DFT results

Task: estimate the PBEsol result for PbTi2HfO6 (space group P4/mmm, No. 123).
Answer: density 8.341 g/cm³, mean distance to the nearest neighbour 2.067 Å, lattice constant a 5.563 Å, lattice constant c 3.714 Å and mean distance from the Hf site to its 12 nearest neighbours 2.624 Å

Task: estimate the LDA result for Cu2O (space group Pn-3m, No. 224).
Answer: volume 12 Å³ per atom
Experimentally, it has a volume of 12.97 Å³/atom (diffraction).

Task: estimate the PBEsol result for RhCo (space group Imma, No. 74) (remark: doubtful: it includes the strain energy of another functional's geometry).
Answer: energy relative to the R-3m order 37.32 meV/atom

Task: estimate the PBE0 result for cubic CaTiO3 (space group Pm-3m, No. 221).
Answer: calculated band gap 4.2 eV
In experiments on CaTiO3 (Pnma), the band gap is 3.6 eV (approximate).

Task: estimate the PBEsol result for a sheet of CoO2 (+1.6% uniaxial strain in its plane, at right angles to a shortest lattice vector).
Answer: density of states within about 0.2 eV of the Fermi level 0.716 states/eV per atom, spin polarisation near the Fermi level -77.27 %, largest spin moment on one atom 0.762 μB, energy relative to the unstrained cell 2.034 meV/atom and uniaxial stress, positive in tension 1.950 N/m

Q: What does PET-OMAD-S+D3(BJ) (machine-learned potential) give for W2S3Se (space group Cm) (-1% biaxial strain in the (100) plane)?
A: The volume is 17 Å³ per atom.

Task: estimate the MACE-MPA-0+D3(BJ) (machine-learned potential) result for AlB3N3As (space group Pmm2, No. 25).
Answer: formation energy -0.4 eV per atom

Q: What does r2SCAN give for B2 RuAl (space group Pm-3m)?
A: The volume is 13 Å³ per atom.
In the lab, RuAl (Pm-3m) shows a volume of 13.39 Å³/atom (diffraction).

Q: What does PET-MAD-S 1.6 (machine-learned potential) give for B4Sb2AsP (space group P-42m, No. 111)?
A: The formation energy is 0.1 eV per atom.

Q: What does SCAN give for AgInO2 (space group P4/mmm, No. 123)?
A: The calculated band gap is 0.0 eV.
When AgInO2 (R-3m) is measured, the optical gap is 2.1 eV (from a Tauc plot, at an unstated temperature, by diffuse reflectance, on a powder).

Task: estimate the HSE06 result for hexagonal Na3Sb (space group P63/mmc, No. 194).
Answer: calculated smallest direct gap 1.027 eV
Measurements on it find a band gap of 1.1 eV (hexagonal, n-type photocathode).

Q: What does PBEsol give for cubic Na3SbS4 (-1% [111] uniaxial strain) (remark: without LO-TO splitting)?
A: The highest zone-center phonon frequency is 372 cm⁻¹.

Task: estimate the LAK result for Na2Pt (space group P63/mmc, No. 194).
Answer: volume 22 Å³ per atom

Q: What does PBEsol give for In4Ga3P6As (space group Cm, No. 8)?
A: The formation energy is -0.3 eV per atom.

Q: What does MACE-MPA-0 (machine-learned potential) give for BaHfS3 (space group P63/mmc, No. 194) (remark: doubtful: the cell is unstable against strain in DFT)?
A: The elastic constant C11 is 66.96 GPa, the elastic constant C12 is 26.64 GPa, the elastic constant C13 is 13.66 GPa, the elastic constant C33 is 126.6 GPa and the elastic constant C44 is -14.21 GPa.

Q: What does r2SCAN give for B2 NiGa (space group Pm-3m, No. 221)?
A: The volume is 12 Å³ per atom.
Experiment gives NiGa (Pm-3m) a volume of 12.02 Å³/atom (diffraction).